DFT results

| formula | symmetry | case | experiment | theory | remark | result |
|---|---|---|---|---|---|---|
| monoclinic Sc2AlInN4 | C2, no. 5 | - | - | PBEsol | - | average volume per atom 10.9 Å3/atom |
| SrTiN2 | P4/nmm | at 10 GPa | SrTiN2 (P4/nmm) at ambient pressure: band gap = 1.63 eV (polycrystal, optical absorption edge) | HSE06 | - | computed direct gap Eg,dir 1.763 eV |
| monoclinic CdHgZnTe3 | Cc, no. 9 | - | - | PET-OMat-S (machine-learned potential) | - | formation energy per atom -0.36 eV atom⁻¹ |
| defect chalcopyrite mercury gallium telluride | - | - | - | PBEsol | - | computed direct gap Eg,dir 0.713 eV |
| cubic magnesium peroxide | Pa-3, no. 205 | -0.5% biaxial strain in the (110) plane | - | PBE | - | strain energy 0.400 meV/atom; mean in-plane normal stress in the tension-positive convention -1.304 GPa |
| rock-salt sodium iodide | - | -1.5% uniaxial strain along [111] | - | PBEsol | - | mh* (harmonic average over directions) 0.767 m_0; strain energy 0.460 meV/atom; tension-positive uniaxial stress -0.260 GPa |
| Na2MgZn | P63/mmc | - | - | PET-MAD-S 1.6 (machine-learned potential) | - | average volume per atom 25.3 Å3/atom |
| Ge15Si | P3m1 | +2.4% biaxial strain in the (0001) plane, other dimensions held | - | PBE | - | computed bandgap energy 0.00 eV |
| rhombohedral Mg6WTeO12 | R-3, no. 148 | - | - | PBE | doubtful: it includes the strain energy of another functional's geometry | formation energy per atom -2.26 eV atom⁻¹ |
| indium(III) chloride | - | 2D sheet, on the lattice of InBr3 | - | PBEsol | without LO-TO splitting | highest phonon wavenumber at q = 0 (without LO–TO splitting) 275 1/cm |
| trigonal ordered Ge1.5Si1.5N4 | P31c, no. 159 | +2% biaxial strain in the (0001) plane | - | r2SCAN | - | effective mass of electrons 0.35 m_0 |
| hexagonal magnesium sulphide | P63mc, no. 186 | +1% biaxial strain in the (0001) plane | - | PET-OMat-S (machine-learned potential) | - | strain energy 1.391 meV/atom; mean in-plane normal stress in the tension-positive convention 0.953 GPa |
| rutile GeO2 | P42/mnm | - | volume = 9.23 Å³/atom (diffraction) | PET-OMAD-S (machine-learned potential) | - | average volume per atom 9.4 Å3/atom |
| Mn5Tl3O14 | P31m | - | - | PBE+U | - | lattice parameter along the a axis 8.655 Å; unit-cell edge length c 5.179 Å |
| orthorhombic CsCu2Br3 | Cmcm, no. 63 | on the lattice of CsCu2I3 | - | PBEsol | without LO-TO splitting | highest phonon wavenumber at q = 0 (without LO–TO splitting) 180 1/cm |
| Mo3ReS8 | Pmm2 | -0.5% uniaxial strain along [001] | - | GFN1-xTB (tight binding) | doubtful: it relaxed to a cell whose proportions differ from the given one's by over 8% | computed bandgap energy 0.00 eV |
| Li2TaNbO6 | Amm2 | -1.5% biaxial strain in the (100) plane | - | PBE | - | computed direct gap Eg,dir 3.449 eV |
| tetragonal HfNbZrTiO8 | I-4, no. 82 | +2.4% biaxial strain in the (001) plane | - | PBE | - | strain component in the direction normal to (001) -1.538 % |
| tetragonal Be2RuPt | P4/mmm, no. 123 | at 8 GPa | - | CHGNet 0.3.0 (machine-learned potential) | - | lowest optical-branch frequency at the BZ center (negative for an imaginary mode) 52.15 1/cm |
| trigonal NbSeTe | P3m1, no. 156 | - | - | r2SCAN | doubtful | density of states N(E) averaged over approximately EF ± 0.4 eV 0.764 states/eV per atom |
| cubic AgSn2 | Fm-3m, no. 225 | - | - | PW91 | - | density of states N(E) averaged over approximately EF ± 0.2 eV 0.559 states/eV per atom |
| LaY | P-6m2 | - | - | LDA | - | average volume per atom 31.4 Å3/atom |
| cubic Ru2FeBi | Fm-3m, no. 225 | - | - | SevenNet-l3i5 (machine-learned potential) | - | GH 4.49 GPa; E_VRH 13.34 GPa; elastic constant C11 171.8 GPa; elastic constant C12 151.4 GPa; elastic constant C44 2.40 GPa; Hill-averaged Poisson ratio 0.486 |
| tetragonal rutile vanadium dioxide | - | +0.5% biaxial strain in the (001) plane | - | PBE | doubtful | density of states N(E) averaged over approximately EF ± 0.2 eV 0.848 states/eV per atom |
| GeSi5 | I-4m2 | -2.25% biaxial strain in the (001) plane, other dimensions held | - | r2SCAN | - | computed bandgap energy 0.55 eV |
| Rh2Cu | I4/mcm | +0.5% biaxial strain in the (100) plane | - | PBE | - | density of states N(E) averaged over approximately EF ± 0.2 eV 1.380 states/eV per atom; degree of spin polarisation around EF -14.41 %; highest spin moment of any atom 0.845 μB; strain energy 0.169 meV/atom; mean in-plane normal stress in the tension-positive convention 0.371 GPa |
| monoclinic FePt3Ni2 | P2/m, no. 10 | -1.6% biaxial strain in the (001) plane | - | EAM (force field) | - | strain energy 5.885 meV/atom; mean in-plane normal stress in the tension-positive convention -4.674 GPa |
| rhombohedral TaTi4C5 | R-3m, no. 166 | - | - | r2SCAN | - | density of states N(E) averaged over approximately EF ± 0.2 eV 0.208 states/eV per atom |
| orthorhombic lead indium niobate | Amm2, no. 38 | - | - | LDA | - | average volume per atom 13.9 Å3/atom |
| 4H-zinc sulphide | - | +1.6% biaxial strain in the (10-10) plane | unstrained ZnS (4H, P63mc): band gap = 3.85 eV | PBEsol | - | computed bandgap energy 1.94 eV |
| orthorhombic Cd2Mg2S3Se | Pmm2, no. 25 | - | - | LDA | - | density 3.917 g/cm3; avg. NN distance rNN 2.471 Å; lattice parameter along the a axis 4.083 Å; b lattice parameter 4.085 Å; unit-cell edge length c 11.40 Å; mean bond length between the Mg site and its 4 nearest neighbours 2.458 Å |
| monoclinic ScCu2AlO4 | C2/m, no. 12 | - | - | LDA | - | average volume per atom 11.0 Å3/atom |